DFT-PBEsol predicts that CdHgSeTe (space group No. 156) (-1.5% uniaxial strain along [0001], other dimensions held) (remark: without LO-TO splitting) has a highest Γ-point phonon frequency of 166 1/cm.
DFT-PBE predicts that MgAl₂O₄ (space group No. 74) (+2.4% biaxial strain in the (010) plane) (remark: without LO-TO splitting) has a highest Γ-point phonon frequency of 711 1/cm. Measurements on unstrained MgAl2O4 (cubic spinel, Fd-3m) find a highest zone-centre phonon of 768 cm⁻¹ (single crystal, confocal Raman).
GFN1-xTB (tight binding) gives Ni₄GeSi₃ (space group No. 6) (remark: doubtful: it relaxed to a cell whose proportions differ from the given one's by over 8%; without LO-TO splitting) a highest Γ-point phonon frequency of 296 1/cm.
rigid-ion Morse (force field) predicts that ScAlO₃ (space group No. 161) (remark: without LO-TO splitting) has a highest Γ-point phonon frequency of 827 1/cm.
MACE-MPA-0 (machine-learned potential) gives 2H-CuInO₂ (remark: without LO-TO splitting) a highest Γ-point phonon frequency of 638 1/cm. When CuInO2 (3-layer polytype, R-3m) is measured, the highest zone-centre phonon is 678 cm⁻¹ (powder, Raman).
DFT-PBEsol gives Ga₂PAs (space group No. 115) (-0.5% biaxial strain in the (100) plane) (remark: without LO-TO splitting) a highest Γ-point phonon frequency of 360 1/cm.
DFT-PBE predicts that K4ZnBiAs (space group R3m) (+1% biaxial strain in the (10-10) plane, other dimensions held) (remark: without LO-TO splitting) has a highest Γ-point phonon frequency of 282 1/cm.
revTPSS gives cubic PbTiO3 (space group Pm-3m) (remark: without LO-TO splitting) a highest Γ-point phonon frequency of 534 1/cm. Experiment gives PbTiO3 (tetragonal, P4mm) a highest zone-centre phonon of 794 cm⁻¹ (single crystal, A1(LO3) mode, Raman).
PET-MAD-S 1.6+D3(BJ) (machine-learned potential) predicts that RuAsP (space group No. 31) (remark: without LO-TO splitting) has a highest Γ-point phonon frequency of 439 1/cm.
CHGNet 0.3.0 (machine-learned potential) gives MgZn2O3 (space group P3m1) (-1% biaxial strain in the (0001) plane) (remark: without LO-TO splitting) a highest Γ-point phonon frequency of 572 1/cm.
SevenNet-l3i5 (machine-learned potential) predicts that LuGe2TaO6 (space group P4/mmm) (remark: without LO-TO splitting) has a highest Γ-point phonon frequency of 795 1/cm.
PET-OMat-S+D3(BJ) (machine-learned potential) predicts that MgSiN₂ (space group No. 160) (-3% biaxial strain in the (0001) plane) (remark: without LO-TO splitting) has a highest Γ-point phonon frequency of 1084 1/cm. In the lab, unstrained MgSiN2 (wurtzite-derived orthorhombic, Pna21) shows a highest zone-centre phonon of 1026 cm⁻¹ (powder, Raman).
DFT-r2SCAN predicts that MgZnO₂ (space group No. 26) (+3% uniaxial strain along [100]) (remark: without LO-TO splitting) has a highest Γ-point phonon frequency of 553 1/cm.
SevenNet-0 (machine-learned potential) gives Pt₂Ni₂GeSi₃ (space group No. 6) (remark: without LO-TO splitting) a highest Γ-point phonon frequency of 344 1/cm.
DFT-PBEsol predicts that scheelite-type NaO4I (space group I41/a) (remark: without LO-TO splitting) has a highest Γ-point phonon frequency of 812 1/cm. Experiment gives it a highest zone-centre phonon of 847.3 cm⁻¹ (powder, 293 K, Raman).
PET-OMAD-S (machine-learned potential) predicts that MgAgAs-type TiPtGe (+1.6% uniaxial strain along [001]) (remark: without LO-TO splitting) has a highest Γ-point phonon frequency of 245 1/cm.
SevenNet-0 (machine-learned potential) gives Pb₂ZrNbO₆ (space group No. 160) (remark: without LO-TO splitting) a highest Γ-point phonon frequency of 671 1/cm.
MACE-MPA-0 (machine-learned potential) predicts that AgCuAl₄ (space group No. 123) (remark: without LO-TO splitting) has a highest Γ-point phonon frequency of 291 1/cm.
DFT-PBE predicts that B2 ScRu (at 4 GPa) (remark: without LO-TO splitting) has a highest Γ-point phonon frequency of 219 1/cm.
DFT-PBEsol predicts that SrO (space group No. 194) (on the lattice of BaO) (remark: without LO-TO splitting) has a highest Γ-point phonon frequency of 378 1/cm. Experiment gives unstrained SrO (Fm-3m) a highest zone-centre phonon of 227 cm⁻¹ (infrared dielectric response).
MACE-MPA-0 (machine-learned potential) predicts that In₄PAsSb₂ (space group No. 82) (remark: without LO-TO splitting) has a highest Γ-point phonon frequency of 290 1/cm.
rev-vdW-DF2 gives AsI₃ (space group No. 148) (remark: without LO-TO splitting) a highest Γ-point phonon frequency of 195 1/cm. Experiment gives it a highest zone-centre phonon of 216 cm⁻¹ (solid-state vibrational spectra).
PET-OMAD-S (machine-learned potential) gives TaTi₃Si₃Ge (space group No. 6) (remark: without LO-TO splitting) a highest Γ-point phonon frequency of 394 1/cm.
DFT-PBE predicts that C15 YAl₂ (remark: without LO-TO splitting) has a highest Γ-point phonon frequency of 373 1/cm.
PET-OMAD-S (machine-learned potential) predicts that InGaPAs (space group No. 156) (at 4 GPa) (remark: without LO-TO splitting) has a highest Γ-point phonon frequency of 333 1/cm.
PET-MAD-S 1.6 (machine-learned potential) gives Al₄As₃Sb (space group No. 25) (-2.4% biaxial strain in the (100) plane) (remark: without LO-TO splitting) a highest Γ-point phonon frequency of 385 1/cm.
SevenNet-0 (machine-learned potential) gives CaHgAs (space group P63/mmc) (remark: without LO-TO splitting) a highest Γ-point phonon frequency of 134 1/cm.
PET-OMat-S (machine-learned potential) gives Rb₂TeF₆ (space group No. 225) (remark: without LO-TO splitting) a highest Γ-point phonon frequency of 496 1/cm.
DFT-PBE predicts that B2 CoFe (space group Pm-3m) (at 3 GPa) (remark: without LO-TO splitting) has a highest Γ-point phonon frequency of 261 1/cm.
DFT-PBE gives a free-standing 2D crystal of WSTe (-0.5% biaxial strain in its plane) (remark: without LO-TO splitting) a highest Γ-point phonon frequency of 386 1/cm.
MACE-MPA-0 (machine-learned potential) predicts that Ge₂PbC₃ (space group No. 156) (remark: doubtful: it relaxed to a cell whose proportions differ from the given one's by over 8%; without LO-TO splitting) has a highest Γ-point phonon frequency of 985 1/cm.
SevenNet-l3i5 (machine-learned potential) predicts that Ag₅As (space group No. 155) (remark: without LO-TO splitting) has a highest Γ-point phonon frequency of 141 1/cm.